rhombohedral InGa2BAs4 (11-20) surface [R3m, No. 160], slab thickness = 5.9 Å by DFT (r2SCAN) -> CBM depth below vacuum 4.42 eV
CaPtGe [P213], (001) surface, 9.6 Å film by DFT (PBEsol) -> mean density of states in a window of roughly ±0.2 eV centred on EF 0.546 states/eV per atom
GeS2 [Fdd2], (010) surface, 9.4 Å film by DFT (PBEsol) -> surface formation energy 0.26 J m⁻²
CuBiS2 [Fdd2], (100) surface, 3.8 Å film by DFT (LDA) -> CBM depth below vacuum 3.42 eV
rhombohedral Bi6MoO12 [R-3, No. 148] by hybrid DFT (HSE06) -> theoretical largest energy gap near the Fermi level 2.875 eV, theoretical HOMO-LUMO gap 2.875 eV
trigonal Cu2Al3 [P-3m1, No. 164] by DFT (LDA) -> mean density of states in a window of roughly ±0.4 eV centred on EF 0.267 states/eV per atom
gamma-WO3 by hybrid DFT (HSE06) -> theoretical largest energy gap near the Fermi level 2.673 eV, theoretical HOMO-LUMO gap 2.673 eV [expt.: band gap 2.8 eV (n-type)]
CsGeBiBr6 [P312], (11-20) surface, 7.3 Å film by PET-MAD-S 1.6 (machine-learned potential) -> surface formation energy 0.08 J m⁻²
InAlCl6, Se replacing Cl in a sheet, 1 of 24 replaced by hybrid DFT (HSE06) -> theoretical largest energy gap near the Fermi level 2.332 eV, theoretical HOMO-LUMO gap 2.332 eV, total magnetization of the cell 1 μ_B, max. atomic spin moment ms 0.644 μ_B
D024 ZrPt3, Y replacing Zr (site 2 of 2), 1 of 8 replaced by DFT (r2SCAN) -> energy of substitution 0.02 eV
rhombohedral SnSSe [R3m, No. 160], Te replacing Se (site 2 of 2), 1 of 8 replaced by GW (G0W0 from r2SCAN) -> theoretical largest energy gap near the Fermi level 0.927 eV, theoretical HOMO-LUMO gap 0.927 eV [expt.: SnSSe (alloy, P-3m1): band gap 1.59 eV (nanostructure, diffuse reflectance)]
trigonal Y5As3 [P-31m, No. 162], Pb replacing As, 1 of 18 replaced by DFT (PBEsol) -> mean density of states in a window of roughly ±0.4 eV centred on EF 0.721 states/eV per atom
YMn2Si2 [I4/mmm] by hybrid DFT (HSE06) -> net magnetization 1.36 μ_B/atom
tetragonal InGaWO6 (1 0 0) surface [P-42_1m, No. 113], slab thickness = 7.0 Å by r2SCAN+rVV10 (remark: doubtful: the cells may differ in a second way, such as a distortion that only some of them made, so their differences needn't come from the stated change) -> CBM depth below vacuum 5.16 eV
tetragonal ZnAl6SnN8 [P-42m, No. 111], Ga replacing Al (site 3 of 3), 1 of 12 replaced by GW (G0W0 from HSE06) -> theoretical largest energy gap near the Fermi level 3.703 eV, theoretical HOMO-LUMO gap 3.703 eV
Ti4CdCu [Pmmn] by DFT (r2SCAN) -> enthalpy of formation -0.06 eV per atom
MgAl2Se4 [P-42m], S substituting for Se, 1 in 16 by hybrid DFT (HSE06) -> theoretical largest energy gap near the Fermi level 3.042 eV, theoretical HOMO-LUMO gap 3.042 eV
monoclinic Zn4Si3GeAs8 [C2, No. 5] by DFT (PBEsol) -> mean density of states in a window of roughly ±0.4 eV centred on EF 0.118 states/eV per atom, ΔH_mix relative to ZnGeAs2 (Ama2) and ZnSiAs2 (Ama2) -4.190 meV/atom
monoclinic Co4SiGe3 [Cm, No. 8] by DFT (r2SCAN) -> average distance between Ge and its 6 nearest neighbours 2.390 Å, average distance between Si and its 6 nearest neighbours 2.401 Å
TaMo3S4Se4 [Pm], sheet, 1 layer by rVV10 -> enthalpy of formation -0.72 eV per atom
InSnI3 [R-3], (0001) surface, 7.8 Å film by DFT (PBEsol) -> CBM depth below vacuum 2.97 eV
marrite (AgPbAsS3), Cl replacing S (3-fold site), 1 of 12 replaced by r2SCAN+rVV10 (remark: doubtful) -> total magnetization of the cell 0.500 μ_B, max. atomic spin moment ms 0.129 μ_B
trigonal Ga6N3PAs2 [P31m, No. 157] by MS-B86bl (remark: doubtful: it includes the strain energy of another functional's geometry) -> enthalpy of formation -0.03 eV per atom
MnCoFe3Ni3 [I4mm] by MEAM (force field) -> vt (polycrystal) 2.792 km/s, ΘD (elastic) 413.6 K
monoclinic Y2ScNiZn2 [P2/m, No. 10] by HISS -> theoretical E_gap 0.00 eV
Nb2Ru [P-3m1], (10-10) surface, 7.8 Å film by hybrid DFT (HSE06) -> work function φ 3.93 eV
triclinic Pb2Sn2S3Te (1 0 0) surface [P-1, No. 2], slab thickness = 13.8 Å by HISS (remark: doubtful: it includes the strain energy of another functional's geometry) -> surface formation energy 0.15 J m⁻²
PdPbF6 [R-3m], (11-20) surface, 7.3 Å film by DFT (PBEsol) -> surface formation energy 0.13 J m⁻²
Pd6Zn2B, (111)-oriented slab, ~9 Å thick, indexed on the ordered crystal's axes by vdW-DF-cx -> theoretical E_gap 0.00 eV
Y2CoZn [Fm-3m], Cu substituting for Co, 1 in 8 by DFT (r2SCAN) -> mean density of states in a window of roughly ±0.4 eV centred on EF 0.663 states/eV per atom
Hf3AuCu2Zn3 [P31m], neutral Zn vacancy, 27-atom cell by DFT (r2SCAN) -> mean outward relaxation of the nearest neighbours around the defect -0.047 Å, max. displacement of host atoms 0.231 Å
Nb2C, (010)-oriented slab, slab thickness of about 8 Å by DFT (r2SCAN) -> work function φ 3.28 eV